We ran PET-MAD-S 1.6 (machine-learned potential) on AgAl$_{6}$Co$_{2}$Cu (P3m1) (at p = 6 GPa) and found that its V/N is 14.0 Å^3/atom. We ran SevenNet-0 (machine-learned potential) on GaIrTe$_{8}$V$_{3}$ (R3m) and found that its V/N is 24.7 Å^3/atom. We ran DFT (r2SCAN) on SeSn$_{3}$Te$_{2}$ (I4/mmm) (under uniaxial strain of +0.5% in the [001] direction) and found that its V/N is 30.8 Å^3/atom. We ran BEEF-vdW on IrO$_{3}$Ru (Pm$\bar{3}$m) (remark: doubtful) and found that its V/N is 11.9 Å^3/atom. When Ti4W5 (I4/mmm) (+2.4% uniaxial strain along [100]) is calculated with DFT (PBEsol), the V/N is 15.9 Å^3/atom. We ran CHGNet 0.3.0 (machine-learned potential) on Pb$_{3}$Si$_{13}$ (R3m) (remark: doubtful: it relaxed to a cell whose proportions differ from the given one's by over 8%) and found that its V/N is 23.8 Å^3/atom. We ran PET-MAD-S 1.6 (machine-learned potential) on CsBrF$_{6}$ (cesium hexafluorobromate(V)) (R$\bar{3}$m) and found that its V/N is 18.5 Å^3/atom. In experiments on CsBrF6 (R-3), the volume is 17.48 Å³/atom (diffraction). When Cd$_{2}$Hg$_{4}$S$_{3}$Se$_{3}$ (P3m1) is calculated with DFT (r2SCAN), the V/N is 27.7 Å^3/atom. When CdI2-type hafnium(IV) sulfide (under uniaxial strain of -2% in the [0001] direction) is calculated with r²SCAN+D3(BJ), the V/N is 21.8 Å^3/atom. We ran MACE-MPA-0 (machine-learned potential) on B$_{2}$Pd$_{3}$Yb (P6/mmm) and found that its V/N is 13.7 Å^3/atom. We ran DFT (PBEsol) on HgLi$_{2}$S$_{2}$Se$_{2}$Si (Fmm2) and found that its V/N is 21.8 Å^3/atom. When C$_{4}$Mo$_{2}$NbSi (P3m1) (ordered P3m1 structure with 30% unlike-atom pairs) is calculated with PET-OMat-S (machine-learned potential), the V/N is 12.6 Å^3/atom. We ran MACE-MPA-0 (machine-learned potential) on Ca$_{2}$InO$_{6}$W (Fm$\bar{3}$m) (at p = 6 GPa) and found that its V/N is 13.1 Å^3/atom. When NbMo2Se4Te2 (P-6m2) (+1.6% uniaxial strain along [11-20]) is calculated with rev-vdW-DF2, the V/N is 23.1 Å^3/atom. We ran DFT (r2SCAN) on Rb$_{4}$SeTe$_{3}$ (Pm) and found that its V/N is 38.9 Å^3/atom. We ran MACE-MPA-0 (machine-learned potential) on CoGaGe (Pnma) (-0.75% (001) biaxial strain) and found that its V/N is 14.7 Å^3/atom. We ran PET-MAD-S 1.6+D3(BJ) (machine-learned potential) on C22H4F8O2 (P-1) and found that its V/N is 10.7 Å^3/atom. Experiment gives it a volume of 11.08 Å³/atom (296 K, diffraction). We ran DFT (PBEsol) on AlAs$_{2}$In$_{3}$N$_{2}$ (P3m1) and found that its V/N is 19.7 Å^3/atom. When CdSnZn2O4 (Pmm2) is calculated with DFT (r2SCAN), the V/N is 16.3 Å^3/atom. We ran SOGGA11 on Cu$_{4}$In$_{3}$ (I4/mmm) and found that its V/N is 17.8 Å^3/atom. We ran HSE06+D3(BJ) on NOF (nitrosyl fluoride) (P2$_{1}$2$_{1}$2$_{1}$) (remark: doubtful: it relaxed to a cell whose proportions differ from the given one's by over 8%) and found that its V/N is 16.5 Å^3/atom. We ran MACE-MPA-0 (machine-learned potential) on Cu$_{4}$GeSiTe$_{6}$ (Cm) (-0.8% (100) biaxial strain) and found that its V/N is 27.0 Å^3/atom. We ran DFT (PBEsol) on rutile niobium(IV) oxide and found that its V/N is 11.6 Å^3/atom. Measurements on NbO2 (I41/a) find a volume of 11.72 Å³/atom (diffraction). We ran r²SCAN+D3(BJ) on Pt$_{2}$Se$_{6}$Sn (C2/m) (under uniaxial strain of -1% in the [010] direction) and found that its V/N is 23.3 Å^3/atom. We ran DFT (r2SCAN) on CoHf$_{3}$RuSi$_{4}$ (Cm) and found that its V/N is 15.4 Å^3/atom. We ran DFT (PBEsol) on NbWFe2Co8 (P-4m2) and found that its V/N is 11.4 Å^3/atom. We ran hybrid DFT (HSE06) on rock salt cadmium(II) telluride (-0.75% (111) biaxial strain) and found that its V/N is 27.8 Å^3/atom. As measured, unstrained CdTe (F-43m) has a volume of 34.01 Å³/atom (diffraction). When CsSe$_{4}$TlY$_{2}$ (P$\bar{6}$m2) is calculated with DFT (r2SCAN), the V/N is 30.8 Å^3/atom. We ran DFT (r2SCAN) on HgMg$_{2}$S$_{4}$Zn (I$\bar{4}$2m) and found that its V/N is 22.5 Å^3/atom. We ran EAM (force field) on Ag9Au (P4/m) and found that its V/N is 17.0 Å^3/atom. We ran hybrid DFT (HSE06) on O$_{9}$Si$_{4}$Sn (C2) (at p = 1.5 GPa) and found that its V/N is 11.0 Å^3/atom. We ran DFT (PBEsol) on BiTaO$_{4}$ (bismuth orthotantalate) (Cmc2$_{1}$) and found that its V/N is 13.8 Å^3/atom. In experiments on BiTaO4 (Pnna), the volume is 13.72 Å³/atom (diffraction).